## Tl2PbO3 (space group Cmcm)
r²SCAN results
electron effective mass: 0.15 electron masses

## Al2O3 (space group R-3), -4.5% biaxial strain in the (0001) plane
SevenNet-0 (machine-learned potential) results
volume: 9 Å³ per atom
measured: unstrained Al2O3 (R-3c): volume 8.50 Å³/atom (diffraction)

## ScTiN2 (space group P4/mmm), at 15 GPa
r²SCAN results
change in volume: -5.257 %

## rutile TiO2, on the lattice of MoO2
PBEsol results
mean distance to the nearest neighbour: 2.000 Å
mean distance from the Ti site to its 6 nearest neighbours: 2.015 Å

## antiperovskite Co3SnC, spins ferromagnetic
WC results
density of states within about 0.2 eV of the Fermi level: 0.834 states/eV per atom
spin polarisation near the Fermi level: -6.28 %
largest spin moment on one atom: 0.500 μB

## MnFeAuAl (space group F-43m)
HSE06 results
magnetic moment: 1.4 μB per atom

## wurtzite CdSe (space group P63mc)
LDA results
lowest optical phonon at the zone centre (negative if imaginary): 32.75 cm⁻¹

## KAlSiO4 (space group P31c)
MACE-MPA-0 (machine-learned potential) results
formation energy: -2.9 eV per atom
measured: KAlSiO4 (kaliophilite): formation enthalpy -2121.3 kJ/mol (298 K)